| formula | space group | system | theory | volume per atom [Å^3/atom] | experimental value |
|---|---|---|---|---|---|
| Ni3Pd3FeCo | No. 115 | - | SevenNet-l3i5 (machine-learned potential) | 12.8 | - |
| Ti4TaC5 | No. 166 | - | r²SCAN+rVV10 | 10.3 | - |
| Al3Ag | No. 65 | - | PBE | 16.8 | - |
| rock-salt InTe | - | - | PET-OMat-S (machine-learned potential) | 31.1 | volume 29.22 Å³/atom (diffraction) |
| Al2Nb5C3 | No. 166 | +0.75% biaxial strain in the (0001) plane | PET-OMAD-S (machine-learned potential) | 13.8 | - |
| AlPO4 | No. 113 | - | PBEsol | 8.2 | AlPO4 (P3121): volume 12.89 Å³/atom (diffraction) |
| ordered Cd0.25Zn0.75Se0.5Te0.5 | No. 6 | -1.2% biaxial strain in the (001) plane | SevenNet-0 (machine-learned potential) | 27.6 | - |
| ReWSe4 | No. 187 | at 6 GPa | rev-vdW-DF2 | 18.5 | - |